First-principles data

formula	symmetry	case	functional	remark	result	measured
Ga7AlN6Sb2	No. 6	-	MACE-MPA-0 (machine-learned potential)	-	bulk modulus K 69 GPa	-
CaPbZr2O6	No. 121	-	GGA-PBEsol	without LO-TO splitting	ω_max(Γ) 791 1/cm	-
hafnium(IV) chloride (HfCl4)	No. 13	+1.5% (001) biaxial strain	LDA	-	volume 25.2 Å³ per atom	unstrained HfCl4 (P2/c): volume 27.35 Å³/atom (diffraction)
PbMg5S3Se3	No. 8	at 8 GPa	MS2	-	hole conductivity effective mass (directional harmonic mean) 0.813 mₑ	-
ordered Si0.5Ge0.125Sn0.375	No. 35	-	PET-OMAD-S (machine-learned potential)	without LO-TO splitting	ω_max(Γ) 430 1/cm	-
GaAl2PAs2	I-4m2	+1% biaxial strain in the (001) plane	GFN1-xTB (tight binding)	-	volume 22.4 Å³ per atom	-
cadmium metastannate (CdSnO3)	No. 155	-	PBE+D3(BJ)	doubtful: the gap is so narrow that the bands may be inverted	conduction-band effective mass 0.12 mₑ	-
Li3Pt	No. 225	-	GGA-PBE	-	formation enthalpy -0.40 eV per atom	-
ReTcB4	No. 12	+1.5% (001) biaxial strain	MACE-MPA-0 (machine-learned potential)	-	strain energy 8.189 meV per atom; mean in-plane stress (negative in compression) 9.452 GPa	-
MoCu	No. 129	-	AM05	doubtful: it includes the strain energy of another functional's geometry	formation enthalpy 0.25 eV per atom	-
SrPbRu2O6	No. 38	+0.8% (001) biaxial strain	MACE-MPA-0 (machine-learned potential)	-	volume 12.8 Å³ per atom	-
ordered Sn0.125Ge0.125Si0.75	No. 111	+2.25% uniaxial deformation along [110]	GW (G₀W₀@PBE)	-	computed E_gap 0.54 eV	-
MgO	Fm-3m	at 10 GPa	GGA-PBE	-	static relative permittivity 9.2	MgO (periclase, Fm-3m) at ambient pressure: static permittivity 9.65 (at 1 MHz)
CaYSbS	No. 123	-	r²SCAN	-	volume 27.2 Å³ per atom	-
Mg5ZnO6	P2/m	-2.4% uniaxial strain along [001]	GGA-PBE	-	strain energy 5.512 meV per atom; tension-positive uniaxial stress -7.347 GPa	-
molybdenum(IV) selenide (MoSe2)	No. 205	fixed RuSe2 cell	SCAN	-	total magnetic moment per atom 0.67 Bohr magnetons per atom	-
AgAu3O2	No. 166	-0.75% (0001) biaxial strain	GGA-PBEsol	without LO-TO splitting	ω_max(Γ) 559 1/cm	-
Cd2Zn2SeSTe2	No. 156	fixed Hg2Zn2SeSTe2 cell	GGA-PBEsol	-	hole conductivity effective mass (directional harmonic mean) 0.197 mₑ	-
SrZn2P2	No. 164	-	PET-MAD-S 1.6 (machine-learned potential)	-	volume 20.5 Å³ per atom	-
lutetium orthoaluminate (LuAlO3)	No. 161	+1.6% (0001) biaxial strain	rSCAN	-	hole conductivity effective mass (directional harmonic mean) 0.910 mₑ	-
GaAlNP	No. 156	-	PET-OMAD-S (machine-learned potential)	-	formation enthalpy -0.54 eV per atom	-
KLaHfZrO6	No. 216	-	GGA-PBEsol	doubtful	hole conductivity effective mass (directional harmonic mean) 1.343 mₑ	-
CuAsF4	No. 65	at 12 GPa	LDA	-	DOS near EF (about ±0.2 eV) 0.517 states/eV per atom; maximum atom-resolved spin moment 0.000 μ_B	-
PbTaCSn	No. 156	-	LDA	-	DOS near EF (about ±0.4 eV) 0.573 states/eV per atom	-
MgSc2Al	No. 225	-	GGA-PBEsol	-	DOS near EF (about ±0.2 eV) 0.660 states/eV per atom; mean carrier speed at the Fermi energy 3.167 10⁵ m/s	-
ordered Hf0.25Ti0.75Si2	No. 38	-	PET-OMAD-S (machine-learned potential)	without LO-TO splitting	ω_max(Γ) 458 1/cm	-
L11 NiCu	-	-	GGA-PBEsol	-	volume 10.8 Å³ per atom	-
MnRu2Co	P3m1	on the lattice of MnFe2Co	GGA-PBE	-	DOS near EF (about ±0.2 eV) 0.935 states/eV per atom; mean carrier speed at the Fermi energy 3.970 10⁵ m/s	-
MgScAlO4	R3m	-	GGA-PBEsol	-	conduction-band effective mass 0.75 mₑ	-
ordered GaP0.25As0.75	No. 38	+3.6% uniaxial deformation along [100]	GGA-PBE	-	computed smallest direct gap 0.242 eV	GaP0.25As0.75 (alloy, F-43m): band gap 1.72 eV (film, photoluminescence)
TaVO5	No. 10	at 10 GPa	PET-OMat-S (machine-learned potential)	-	volume 11.9 Å³ per atom	TaVO5 (Pnma) at ambient pressure: volume 16.19 Å³/atom (diffraction)
Zr4Nb3N7	No. 12	-	GGA-PBEsol	-	DOS near EF (about ±0.4 eV) 0.363 states/eV per atom	-